{"formula": "Lu2ZrO5", "sg": "Cmc21", "case": "gap: HSE06, wavelength: 589, thickness: 500", "xc": "an independent-particle absorption spectrum (r2SCAN, shifted to HSE06's gap)", "calculated absorption onset offset E_onset − Eg [eV]": 0.27, "refractive index at 589 nm": 1.91, "Δn at 589 nm": 0.046}
{"formula": "monoclinic ZnAs2", "xc": "an independent-particle absorption spectrum (r2SCAN, shifted to HSE06's gap)", "calculated absorption onset offset E_onset − Eg [eV]": 0.13, "Δn at 589 nm": 0.410, "refractive index at 589 nm": 3.74}
{"formula": "PtSnSe", "sg": "P213", "case": "gap: HSE06, wavelength: 589, thickness: 500", "xc": "an independent-particle absorption spectrum (r2SCAN+rVV10, shifted to HSE06's gap)", "calculated absorption onset offset E_onset − Eg [eV]": 0.33, "refractive index at 589 nm": 4.82, "Δn at 589 nm": 0.000}
{"formula": "K2US4", "sg": "I4/mmm", "xc": "an independent-particle absorption spectrum (r2SCAN, shifted to HSE06's gap)", "calculated absorption onset offset E_onset − Eg [eV]": 0.13, "Δn at 589 nm": 1.551, "refractive index at 589 nm": 1.98}
{"formula": "CuNb2HSe2S2", "sg": "Pmma", "xc": "an independent-particle absorption spectrum (r2SCAN, shifted to HSE06's gap)", "calculated absorption onset offset E_onset − Eg [eV]": 0.85, "Δn at 589 nm": 0.757, "refractive index at 589 nm": 4.21}
{"formula": "CaO2", "sg": "I4/mmm", "case": "gap: own, wavelength: 589, thickness: 500", "xc": "r2SCAN", "calculated absorption onset offset E_onset − Eg [eV]": 0.29, "calculated Kane energy at the minimum direct band gap [eV]": 0.00, "refractive index at 589 nm": 1.81, "Δn at 589 nm": 0.167, "lab value": "refractive index = 1.895 (tetragonal, at 589 nm)"}
{"formula": "NbBO4", "sg": "I41/amd", "case": "gap: HSE06, wavelength: 400, thickness: 500", "xc": "an independent-particle absorption spectrum (r2SCAN, shifted to HSE06's gap)", "calculated absorption onset offset E_onset − Eg [eV]": 0.21, "refractive index at 400 nm": 2.39, "Δn at 400 nm": 0.053}
{"formula": "YAu8Sc7S16", "sg": "Pm", "case": "gap: HSE06, wavelength: 589, thickness: 500", "xc": "an independent-particle absorption spectrum (r2SCAN, shifted to HSE06's gap)", "calculated absorption onset offset E_onset − Eg [eV]": 0.27, "refractive index at 589 nm": 3.05, "Δn at 589 nm": 0.402}
{"formula": "chalcopyrite ZnGeAs2", "case": "gap: own, wavelength: 589, thickness: 500", "xc": "r2SCAN", "calculated absorption onset offset E_onset − Eg [eV]": 0.12, "calculated Kane energy at the minimum direct band gap [eV]": 5.24, "refractive index at 589 nm": 4.26, "Δn at 589 nm": 0.120, "lab value": "refractive index = 3.5 (experimental value quoted from a compilation)"}
{"formula": "LaPSe4", "sg": "I41/acd", "xc": "an independent-particle absorption spectrum (r2SCAN, shifted to HSE06's gap)", "calculated absorption onset offset E_onset − Eg [eV]": 0.02}
{"formula": "Ta2O3Cl3", "sg": "Amm2", "case": "gap: G0W0, wavelength: 419, thickness: 500", "xc": "an independent-particle absorption spectrum (r2SCAN, shifted to G0W0's gap)", "calculated absorption onset offset E_onset − Eg [eV]": 0.69, "refractive index at 419 nm": 2.01, "Δn at 419 nm": 0.280}
{"formula": "Ba3CdTe5", "sg": "P63/m", "xc": "an independent-particle absorption spectrum (r2SCAN+rVV10, shifted to HSE06's gap)", "calculated absorption onset offset E_onset − Eg [eV]": 0.45, "Δn at 589 nm": 0.255, "refractive index at 589 nm": 2.97}
{"formula": "SiP6SeCl2", "sg": "P21/c", "case": "gap: HSE06, wavelength: 589, thickness: 500", "xc": "an independent-particle absorption spectrum (r2SCAN, shifted to HSE06's gap)", "calculated absorption onset offset E_onset − Eg [eV]": 0.00, "refractive index at 589 nm": 2.74, "Δn at 589 nm": 0.383}
{"formula": "W8Mo3Te6S16", "sg": "P321", "xc": "an independent-particle absorption spectrum (r2SCAN, shifted to HSE06's gap)", "calculated absorption onset offset E_onset − Eg [eV]": 0.18, "Δn at 589 nm": 1.158, "refractive index at 589 nm": 4.28}
{"formula": "LiMg11HgAu5Al6O24", "sg": "P2/m", "xc": "an independent-particle absorption spectrum (r2SCAN, shifted to HSE06's gap)", "calculated absorption onset offset E_onset − Eg [eV]": 0.57, "Δn at 589 nm": 0.505, "refractive index at 589 nm": 2.44}
{"formula": "YGeSiH4BrF2", "sg": "P2/m", "xc": "an independent-particle absorption spectrum (r2SCAN, shifted to HSE06's gap)", "calculated absorption onset offset E_onset − Eg [eV]": 0.18, "Δn at 589 nm": 0.370, "refractive index at 589 nm": 1.91}
{"formula": "LaTcO5", "sg": "I41/amd", "xc": "an independent-particle absorption spectrum (r2SCAN, shifted to HSE06's gap)", "calculated absorption onset offset E_onset − Eg [eV]": 0.11, "Δn at 589 nm": 0.159, "refractive index at 589 nm": 2.20}
{"formula": "HgZn5Si6As12", "sg": "I-4", "case": "gap: own, wavelength: 800, thickness: 500", "xc": "r2SCAN", "calculated absorption onset offset E_onset − Eg [eV]": 0.16, "calculated Kane energy at the minimum direct band gap [eV]": 5.29, "refractive index at 800 nm": 3.51, "Δn at 800 nm": 0.027}
{"formula": "Rb2Te2", "sg": "Pbam", "xc": "an independent-particle absorption spectrum (r2SCAN+rVV10, shifted to HSE06's gap)", "calculated absorption onset offset E_onset − Eg [eV]": 0.39, "Δn at 589 nm": 0.772, "refractive index at 589 nm": 2.47}
{"formula": "Mg2BeP2", "sg": "P3m1", "xc": "an independent-particle absorption spectrum (r2SCAN, shifted to G0W0's gap)", "calculated absorption onset offset E_onset − Eg [eV]": 1.35, "Δn at 589 nm": 0.326, "refractive index at 589 nm": 3.02}
{"formula": "GaSe", "sg": "Pnnm", "xc": "an independent-particle absorption spectrum (r2SCAN, shifted to HSE06's gap)", "calculated absorption onset offset E_onset − Eg [eV]": 0.33, "Δn at 589 nm": 0.914, "refractive index at 589 nm": 3.64, "lab value": "GaSe (phase not stated): size of the birefringence = 0.373 (single crystal, negative (ne < no)), refractive index = 2.75 (single crystal, at 1547 nm)"}
{"formula": "Y3Zr9Pt9Au3Sb14As2", "sg": "R3", "xc": "an independent-particle absorption spectrum (r2SCAN, shifted to HSE06's gap)", "calculated absorption onset offset E_onset − Eg [eV]": 0.20, "Δn at 589 nm": 0.437, "refractive index at 589 nm": 5.36}
{"formula": "NaB3Se5", "sg": "Pna21", "case": "gap: HSE06, wavelength: 589, thickness: 500", "xc": "an independent-particle absorption spectrum (r2SCAN, shifted to HSE06's gap)", "calculated absorption onset offset E_onset − Eg [eV]": 0.10, "refractive index at 589 nm": 2.40, "Δn at 589 nm": 0.249}
{"formula": "ZnSnO2", "sg": "Pca21", "xc": "an independent-particle absorption spectrum (r2SCAN, shifted to HSE06's gap)", "calculated absorption onset offset E_onset − Eg [eV]": 0.09, "Δn at 589 nm": 0.028, "refractive index at 589 nm": 2.25}